{"compound": "TiSeHBr", "space_group": "R3m, No. 160", "method": "r2SCAN+D3(BJ)", "c13 [GPa]": 8.55, "c33 [GPa]": 45.57, "c44 [GPa]": 9.50, "Poisson's ratio (Hill)": 0.256}
{"compound": "InSc2SbO6", "space_group": "R3, No. 146", "method": "DFT-PBEsol", "c13 [GPa]": 91.73, "c33 [GPa]": 164.8, "c44 [GPa]": 61.87, "Poisson's ratio (Hill)": 0.315, "polycrystalline longitudinal sound velocity [km/s]": 6.291, "polycrystalline transverse sound velocity [km/s]": 3.268}
{"compound": "Cd2Mg2CsAs3", "space_group": "P-4m2, No. 115", "method": "DFT-r2SCAN", "c13 [GPa]": 13.85, "c33 [GPa]": 42.43, "c44 [GPa]": 12.25, "Poisson's ratio (Hill)": 0.245, "polycrystalline longitudinal sound velocity [km/s]": 3.406, "polycrystalline transverse sound velocity [km/s]": 1.980}
{"compound": "MnGeO3", "space_group": "R32, No. 155", "method": "DFT-PBEsol", "remark": "not the ground state", "c13 [GPa]": 119.7, "c33 [GPa]": 284.4, "c44 [GPa]": 63.97, "maximum spin magnetic moment on a single atom [μ_B]": 4.128, "Poisson's ratio (Hill)": 0.347, "polycrystalline longitudinal sound velocity [km/s]": 6.980, "expt.": "MnGeO3 (ilmenite structure, R-3): longitudinal speed of sound = 6.96 km/s (polycrystal); MnGeO3 (orthopyroxene (enstatite type), Pbca): ordered moment = 4.04 μB (for Mn, 4.2 K, second Mn sublattice, neutron diffraction)"}
{"compound": "PdCu2Ag", "space_group": "P4/mmm", "method": "HSE12s", "c13 [GPa]": 112.1, "c33 [GPa]": 121.6, "c44 [GPa]": 72.64, "Poisson's ratio (Hill)": 0.358, "polycrystalline longitudinal sound velocity [km/s]": 4.104, "polycrystalline transverse sound velocity [km/s]": 1.931}
{"compound": "ordered Al0.5Ga0.5N", "space_group": "P3m1, No. 156", "method": "DFT-PBEsol", "c13 [GPa]": 97.74, "c33 [GPa]": 382.9, "c44 [GPa]": 97.50, "Poisson's ratio (Hill)": 0.259, "Vickers hardness predicted by an empirical model [GPa]": 17.05, "polycrystalline longitudinal sound velocity [km/s]": 8.551}
{"compound": "Fe2WCSn", "space_group": "P4/mmm, No. 123", "system": "in the Fe2CrCSn lattice", "method": "DFT-PBEsol", "c13 [GPa]": 191.4, "c33 [GPa]": 912.5, "c44 [GPa]": 112.8, "maximum spin magnetic moment on a single atom [μ_B]": 1.286, "Poisson's ratio (Hill)": 0.305, "polycrystalline longitudinal sound velocity [km/s]": 6.360}
{"compound": "Co2B", "space_group": "P63/mmc, No. 194", "method": "DFT-r2SCAN", "c13 [GPa]": 174.2, "c33 [GPa]": 454.7, "c44 [GPa]": 147.5, "maximum spin magnetic moment on a single atom [μ_B]": 1.384, "Poisson's ratio (Hill)": 0.289, "polycrystalline longitudinal sound velocity [km/s]": 7.068, "expt.": "Co2B (I4/mcm): ordered moment = 0.764 μB (for Co, saturation magnetization)"}
{"compound": "Fe5Sn", "space_group": "P4/mmm", "method": "DFT-PBEsol", "c13 [GPa]": 149.1, "c33 [GPa]": 249.5, "c44 [GPa]": 91.84, "maximum spin magnetic moment on a single atom [μ_B]": 2.429, "Poisson's ratio (Hill)": 0.307}
{"compound": "Al4Fe3Mn", "space_group": "P4/mmm, No. 123", "method": "DFT (LDA)", "c13 [GPa]": 148.8, "c33 [GPa]": 277.8, "c44 [GPa]": 154.8, "maximum spin magnetic moment on a single atom [μ_B]": 1.992, "MCA energy (positive for easy-axis anisotropy) [meV per atom]": 0.047, "magnetocrystalline anisotropy energy density (positive for an easy axis) [MJ/m³]": 0.662}
{"compound": "MnSrP", "space_group": "P4/nmm, No. 129", "system": "at 4.5 gigapascals", "method": "DFT-PBEsol", "c13 [GPa]": 42.38, "c33 [GPa]": 57.28, "c44 [GPa]": 30.51, "maximum spin magnetic moment on a single atom [μ_B]": 1.518, "Poisson's ratio (Hill)": 0.257, "polycrystalline longitudinal sound velocity [km/s]": 4.813}
{"compound": "NiS2", "space_group": "P-3m1, No. 164", "method": "rev-vdW-DF2", "c13 [GPa]": 34.59, "c33 [GPa]": 63.20, "c44 [GPa]": 22.83, "Poisson's ratio (Hill)": 0.271}